| Crystal | Space group | Theory | Remark | Result | expt. |
|---|---|---|---|---|---|
| orthorhombic SnAu$_{2}$MgCa | F222, #22 | r²SCAN | - | density of states within about 0.4 eV of the Fermi level 0.482 states/eV per atom; highest zone-centre vibration of the computed cell 255.7 cm⁻¹ | - |
| NiGe | P213 | GGA-PBEsol | doubtful | resistivity at 300 K 50 μΩ cm | NiGe (Pnma): resistivity 14.6 μΩ cm (film, 73 nm, 295 K) |